Computed values

Crystal & Symmetry & System & Theory & Remark & Result & measured \\
\hline
NbMoSe$_{4}$ & - & neutral point defect V$_{Se}$ (next to 2 Mo and 1 Nb) in a sheet, 36 atoms per supercell, pure elements as reference & optB88-vdW & doubtful: it includes the strain energy of another functional's geometry & formation enthalpy 2.48 eV & - \\
HfTa$_{3}$C$_{4}$ & Cmmm, no. 65 & neutral point defect O$_{i}$, supercell of 32 atoms & HSE & - & average DOS within approximately ±0.4 eV of the Fermi level 0.222 states/eV per atom & - \\
ScNiSn & Pnma, no. 62 & - & LDA & doubtful: it includes the strain energy of another functional's geometry & heat of formation -0.66 eV atom⁻¹ & - \\
BaSrPbGe & C2, no. 5 & - & HSE & - & theoretical bandgap 0.00 eV & - \\
Ta$_{2}$NbWS$_{8}$ & Pmm2, no. 25 & neutral point defect W$_{Ta}$ (site 2 of 2), 24 atoms per supercell, pure elements as reference & MS-B86bl & doubtful: it includes the strain energy of another functional's geometry & formation enthalpy 0.77 eV & - \\
CuV2F12 & P-1 & - & rVV10 & - & V/N 12.6 Å³ per atom & - \\
CrCdO6I & P312 & neutral Cr interstitial, 27-atom cell & r²SCAN & not the ground state & net μ$_{spin}$ per cell 9 Bohr magnetons; largest single-site spin moment (m$_{max}$) 2.456 Bohr magnetons & - \\
Hf$_{3}$IrAu$_{2}$Al$_{3}$ & P31m, no. 157 & neutral point defect V$_{Au}$, 27 atoms per supercell, pure elements as reference & MACE-MPA-0 (machine-learned potential) & - & formation enthalpy 2.52 eV & - \\
AgAl3 & P4/nmm & - & HISS & - & average DOS within approximately ±0.2 eV of the Fermi level 0.252 states/eV per atom & - \\
Rb$_{2}$PdP$_{2}$ & Cmcm, no. 63 & neutral point defect P$_{Pd}$, supercell of 30 atoms & HSE & - & mean outward displacement of first-shell atoms from the defect site 0.171 Å; largest host-atom relaxation distance 0.824 Å & - \\
Sr$_{2}$SbBr & R$\bar{3}$m, no. 166 & (11$\bar{2}$0) surface, slab thickness = 11.9 Å & GGA-PBEsol & - & theoretical bandgap 0.66 eV & - \\
NiBi2 & Pa-3 & (110) surface, 6.9 Å film & GGA-PBEsol & - & surface formation energy 0.56 J/m² & - \\
CaZn$_{4}$Ge$_{3}$ & P4/mmm, no. 123 & neutral point defect V$_{Ca}$, supercell of 32 atoms & GGA-PBEsol & - & average DOS within approximately ±0.4 eV of the Fermi level 0.236 states/eV per atom & - \\
Sr$_{3}$PbO$_{4}$ & Pm$\bar{3}$m, no. 221 & - & GGA-PBEsol & - & heat of formation -2.38 eV atom⁻¹ & - \\
Ra2CaPtO6 & Fm-3m & neutral Ra-on-Ca antisite, 40-atom cell, from the pure elements & r2SCAN-L & doubtful: it includes the strain energy of another functional's geometry & formation enthalpy 4.30 eV & - \\
SrMoO$_{4}$ & I4$_{1}$/amd, no. 141 & - & r²SCAN & - & V/N 16.8 Å³ per atom & SrMoO4 (I41/a): volume = 14.71 Å³/atom (diffraction) \\
LiAlP$_{2}$S$_{6}$ & - & point defect Te$_{P}$ in a sheet, substitution level 1/8 & GGA-PBEsol & - & electron affinity χ 5.24 eV & - \\
Rh$_{4}$CuAg$_{4}$ & Imm2, no. 44 & - & r²SCAN & - & V/N 15.0 Å³ per atom & - \\
MoIr$_{2}$Co & I4/mmm, no. 139 & neutral point defect Co$_{Mo}$, 32 atoms per supercell, pure elements as reference & MACE-MPA-0 (machine-learned potential) & - & formation enthalpy 1.01 eV & - \\
Ca$_{2}$CoCuO$_{4}$ & Cmmm, no. 65 & - & HSE & doubtful & largest single-site spin moment (m$_{max}$) 2.668 Bohr magnetons & - \\
YInSe3 & P21/m & (010) surface, 4.1 Å film & SevenNet-0 (machine-learned potential) & - & surface formation energy 0.28 J/m² & - \\
Rb$_{2}$ZnTe$_{2}$ & Ibam, no. 72 & point defect As$_{Te}$, substitution level 1/12 & r²SCAN & - & energy of substitution 1.91 eV & - \\
Pb$_{5}$HgTe$_{6}$ & C2/m, no. 12 & point defect Se$_{Te}$ (site 1 of 2), substitution level 1/24 & GAM & doubtful: it includes the strain energy of another functional's geometry & energy of substitution -0.37 eV & - \\
SrAs & P-6m2 & (11-20) surface, 14.4 Å film & r2SCAN+SOC & doubtful: the gap is so narrow that the bands may be crossed or inverted & theoretical min. direct gap 0.158 eV & - \\